DFT results

MACE-MPA-0 (machine-learned potential) predicts that MgCoIrSn (F-43m) (-3% biaxial strain in the (110) plane) has an E(ε) − E(0) of 25.85 meV atom⁻¹ and an average in-plane normal stress (+ tensile, − compressive) of -9.739 GPa.
DFT (PBEsol) predicts that Ti₅W₃CN₃ (Imm2) has a mean atomic volume of 12 A^3/atom.
LAK gives NaMnSi₂O₆ (C2/c) (in the ferromagnetic phase) a magnetic moment of 0.4 μB per atom.
Measurements on unstrained CuF2 (monoclinic distorted rutile, P21/c) find an ordered moment of 0.75 μB (for Cu, neutron powder diffraction). r2SCAN+D3(BJ) predicts that cupric fluoride (CuF₂) (Cmce) (in the AuF₂ lattice) has a maximum local spin moment of 0.798 μ_B.
HSE06+D3(BJ) gives C₁₈H₈N₄O₂ (C2/m) (remark: doubtful) an electron band mass of 1.39 m₀.
r2SCAN meta-GGA gives MgAg₅Al₄ (P4/mmm) (remark: doubtful: it relaxed to a cell whose proportions differ from the given one's by over 8%) a DOS within ~0.2 eV of EF of 0.223 states/eV per atom, a single-crystal elastic constant C11 of 88.01 GPa, a single-crystal elastic constant C12 of 76.87 GPa, a single-crystal elastic constant C13 of 104.8 GPa, a single-crystal elastic constant C33 of 100.7 GPa and a single-crystal elastic constant C44 of 66.62 GPa.
MACE-MPA-0+D3(BJ) (machine-learned potential) predicts that Ga₅As₂Sb₃ (I4̄m2) (uniaxial [110] strain of +1.6%) has a mean atomic volume of 26 A^3/atom.
r2SCAN+D3(BJ) gives Hf3Se2Te4 (P-3m1) a DOS within ~0.2 eV of EF of 0.213 states/eV per atom, a polycrystalline shear modulus in the Voigt-Reuss-Hill approximation of 20.72 GPa, a VRH Young's modulus of 49.90 GPa, a single-crystal elastic constant C11 of 87.66 GPa, a single-crystal elastic constant C12 of 14.77 GPa and a single-crystal elastic constant C13 of 9.13 GPa.
r2SCAN meta-GGA predicts that RuNb₃CrN₅ (Imm2) has a mean atomic volume of 10 A^3/atom.
r2SCAN meta-GGA gives InGa₃AsSb₃ (Amm2) a calculated direct gap Eg,dir of 0.164 eV.
TASK gives In₂Al₄PSb₅ (Cm) a calculated VBM–CBM gap of 1.2 eV.
DFT-LDA predicts that TiSn2S6 (R-3) (remark: doubtful: it includes the strain energy of another functional's geometry) has a formation energy per atom of -0.9 eV per atom.
HSE06 hybrid DFT predicts that BaIrSiO₆ (P312) (in the BaIrGeO₆ lattice) has a magnetic moment of 0.3 μB per atom.
BEEF-vdW predicts that Ti₂Co₂SiGe (Pm) (Pm ordered phase, 58% dissimilar pairs) (remark: doubtful: it includes the strain energy of another functional's geometry) has an energy measured from that of the Pmc21 ordering with an unlike-pair fraction of 25% of 0.230 meV atom⁻¹.
HSE06 hybrid DFT predicts that PdNi₂AgIn₂ (Cmmm) has a DOS within ~0.2 eV of EF of 0.309 states/eV per atom.
PET-OMat-S (machine-learned potential) predicts that Pb₄SnS₂Se₃ (R3m) (remark: without LO-TO splitting) has a highest phonon wavenumber at q = 0 (without LO–TO splitting) of 211 1/cm.